Computed values

- YScInN3 (P2/m, monoclinic): DFT (PBEsol) (remark: doubtful) mean electronic relative permittivity 9.526, long-wavelength refractive index (mean over directions) 3.086
- CaZnC2O6 (R-3, rhombohedral): DFT (r2SCAN) mean electronic relative permittivity 2.905, long-wavelength refractive index (mean over directions) 1.704, birefringence (extraordinary less ordinary index) -0.200; vs experiment: refractive index 1.75 (minrecordite, at 589 nm, in the basal plane)
- α-gallium(III) oxide: DFT (PBEsol) mean electronic relative permittivity 4.372, long-wavelength refractive index (mean over directions) 2.091, birefringence (extraordinary less ordinary index) -0.030; vs experiment: electronic permittivity 3.69 (α, corundum); Ga2O3 (R-3c): refractive index 2.01 (film, 269 nm, at 633 nm, spectroscopic ellipsometry)
- Na3LiBrCl3 (R3m, rhombohedral): DFT (PBE) mean electronic relative permittivity 2.229, long-wavelength refractive index (mean over directions) 1.493, birefringence (extraordinary less ordinary index) 0.002
- ZrSnGeSi3N8 (R3m, rhombohedral): DFT (PBEsol) (remark: doubtful) mean electronic relative permittivity 7.648, long-wavelength refractive index (mean over directions) 2.766
- BaCaPb2Ti4O12 (Amm2, orthorhombic): DFT (PBE) mean electronic relative permittivity 5.500, long-wavelength refractive index (mean over directions) 2.345
- Zn4SnSiO8 (F-43m): r²SCAN+D3(BJ)-ATM mean electronic relative permittivity 4.077, long-wavelength refractive index (mean over directions) 2.019, birefringence (extraordinary less ordinary index) 0.000
- SnSiO4 (C2221, orthorhombic): DFT (PBEsol) mean electronic relative permittivity 2.819, long-wavelength refractive index (mean over directions) 1.679
- lithium aluminum telluride (I-42d, tetragonal): DFT (PBEsol) mean electronic relative permittivity 6.302, long-wavelength refractive index (mean over directions) 2.510, birefringence (extraordinary less ordinary index) 0.066
- rock salt sodium fluoride (Fm-3m, cubic): DFT (PBE) mean electronic relative permittivity 1.863, long-wavelength refractive index (mean over directions) 1.365, birefringence (extraordinary less ordinary index) 0.000; vs experiment: electronic permittivity 1.74, refractive index 1.326 (single crystal, visible)
- Cu2AlGaS4 (I-4, tetragonal): DFT (r2SCAN) mean electronic relative permittivity 6.650, long-wavelength refractive index (mean over directions) 2.579
- MgZnSe2 (P3m1, trigonal): DFT (LDA) mean electronic relative permittivity 6.071
- GaIn2B5N8 (Pm, monoclinic): DFT (PBEsol) (remark: doubtful) mean electronic relative permittivity 6.305, long-wavelength refractive index (mean over directions) 2.511
- HfPI (P3m1): PBE+D3(BJ) mean electronic relative permittivity 11.28, long-wavelength refractive index (mean over directions) 3.358
- Na3Y2InS6 (C2/m): DFT (PBEsol) mean electronic relative permittivity 5.744, long-wavelength refractive index (mean over directions) 2.397
- Cd2GeSiO6 (R3, rhombohedral): DFT (PBEsol) mean electronic relative permittivity 4.419, long-wavelength refractive index (mean over directions) 2.102
- LuAP (R3c, rhombohedral): DFT (PBE) mean electronic relative permittivity 4.111, long-wavelength refractive index (mean over directions) 2.027, birefringence (extraordinary less ordinary index) -0.038; vs experiment: LuAlO3 (Pnma): refractive index 1.94 (298 K, Ce-activated)
- Al3GaSb4 (P-43m): DFT (PBE) (remark: doubtful) mean electronic relative permittivity 14.77
- Sn2S3Se (P1, triclinic): DFT (r2SCAN) mean electronic relative permittivity 5.310, long-wavelength refractive index (mean over directions) 2.304
- Mg3CdF8 (Pm-3m, cubic): DFT (PBEsol) mean electronic relative permittivity 2.308, long-wavelength refractive index (mean over directions) 1.519, birefringence (extraordinary less ordinary index) 0.000
- rock salt magnesium sulphide: PBEsol+D3(BJ) mean electronic relative permittivity 5.539; vs experiment: electronic permittivity 5.1 (rock salt)
- Ga6PN5 (Cm, monoclinic): DFT (PBEsol) (remark: doubtful) mean electronic relative permittivity 10.05
- cubic BTO (Pm-3m, cubic): DFT (PBE) mean electronic relative permittivity 6.779, long-wavelength refractive index (mean over directions) 2.604, birefringence (extraordinary less ordinary index) 0.000; vs experiment: refractive index 2.4 (cubic perovskite, single crystal); BaTiO3 (P4mm): electronic permittivity 5.8 (from n squared), size of the birefringence 0.07 (single crystal)
- Al2ZnO4 spinel: DFT (PBE) mean electronic relative permittivity 3.455, long-wavelength refractive index (mean over directions) 1.859, birefringence (extraordinary less ordinary index) 0.000; vs experiment: refractive index 1.805 (gahnite (spinel), at 589 nm, natural mineral)